Simulation summary

formula  symmetry  system  functional  mean atomic volume [Å^3/atom]  expt.
ordered In₀.₅Al₀.₅Sb  P3m1, #156  -  PBEsol  31.8  -
AlTaO₄  P2/c, #13  -  PET-MAD-S 1.6 (machine-learned potential)  10.1  AlTaO4 (C2/m): volume = 11.73 Å³/atom (diffraction)
hcp Li  P63/mmc  -  r2SCAN  21.1  volume = 21.34 Å³/atom (78 K, diffraction)
InAlAsBi  Pmm2, #25  -  PBE+D3(BJ)  30.1  -
ZrGeSi₄N₈  Pm, #6  -  r2SCAN  11.8  -
PtSSe  C2/m  +3% biaxial strain in the (010) plane  optB88-vdW  21.6  -
HfTi₅N₆  C2/m, #12  under biaxial strain of +1.6% in the (010) plane  LDA  9.7  -
ordered Ta₀.₅Nb₀.₅N  Pmm2, #25  -  PBE  10.9  -